Calculated properties

Task: estimate the LDA result for Lu2FeNi3B4C2 (C222).
Answer: electronic DOS in a window of about ±0.4 eV centered on the Fermi energy 0.263 states/eV per atom and mixing energy relative to LuNi2B2C and LuFe2B2C in the I4/mmm structure -28.99 meV per atom

Task: estimate the PBEsol result for the (111) surface of gray tin (tin) (hydrogen-terminated film, 7.5 Å thick).
Answer: γ (relative to bulk and molecular H2) 0.380 J m⁻²

Q: What does PBEsol give for a Sb dopant on a S site (SbS) in barium sulfide (I4/mmm, tetragonal) (25% Sb-doped, under +1% (001) epitaxial strain)?
A: The lattice parameter along the a axis is 4.544 Å, the lattice parameter c is 6.573 Å, the average bond length at the dopant site (6 nearest neighbors) is 3.303 Å and the relative change in mean atomic volume is 3.851 %.

Q: What does PBE give for a (001)-oriented slab of Co2CuNi2 (roughly 12 angstroms thick, using the ordered phase's crystallographic axes, outermost cobalt atoms replaced by platinum)?
A: The magnetic moment per atom is 0.58 μ_B/atom.

Q: What does PBE give for PtPdSi2 (Pmn21)?
A: The V/N is 15.2 Å³/atom.

Task: estimate the HSE06 result for a sheet of MgCdCl2Br2 (Cm) (3 layers).
Answer: calculated bandgap 4.72 eV

Q: What does PBE+D3(BJ) give for a neutral Te interstitial (Te_i) in tellurium-I (27-atom host supercell)?
A: The max. displacement of host atoms is 0.976 Å.

Q: What does PBEsol give for an Ag2SnTe3(100) slab (Imm2, orthorhombic) (9.1 Å thick film) (remark: doubtful)?
A: The electronic DOS in a window of about ±0.2 eV centered on the Fermi energy is 0.143 states/eV per atom.

Q: What does LAK give for the (100) surface of Al3As2Bi (I-4m2) (10.4 Å film)?
A: The calculated bandgap is 0.46 eV.

Task: estimate the LDA result for a neutral vanadium vacancy (Vac_V) in MoS2Se2V (P3m1, trigonal) (24-atom host supercell).
Answer: electronic DOS in a window of about ±0.4 eV centered on the Fermi energy 0.290 states/eV per atom, cell spin magnetic moment 0.002 μ_B and maximum atom-resolved spin moment 0.001 μ_B

Task: estimate the CHGNet 0.3.0 (machine-learned potential) result for the (010) surface of brookite TiO2 (Pbca) (4.6 Å film).
Answer: surface energy per unit area 0.56 J m⁻²
Experiment gives TiO2 (brookite, Pbca) a mean surface energy of 1 J/m² (calorimetry).

Q: What does PBE+D3(BJ) give for a two-dimensional (2D) nanosheet of BiSb3Te6 (Pm, monoclinic) (layer count 1)?
A: The calculated bandgap is 0.80 eV.
When bulk BiSb3Te6 (alloy, R-3m) is measured, the band gap is 0.17 eV (FTIR absorption edge).

Task: estimate the PBEsol result for Cu2InO4Sc (P-3m1, trigonal).
Answer: calculated max. energy gap near EF 0.728 eV and calculated energy gap between occupied and unoccupied states 0.728 eV

Task: estimate the PBE result for a Ga2NbTi(110) slab (Pmmm, orthorhombic) (11.4 Å thick film).
Answer: calculated bandgap 0.00 eV

Q: What does LAK give for a neutral Al-on-Rh antisite in RhAl3 (Pm-3m) (32-atom cell, Rh-rich) (remark: doubtful: it includes the strain energy of another functional's geometry)?
A: The defect formation energy is 3.29 eV.

Q: What does PBEsol give for strontium titanate (P63/mmc, hexagonal)?
A: The lattice parameter along the a axis is 5.549 Å and the lattice parameter c is 13.69 Å.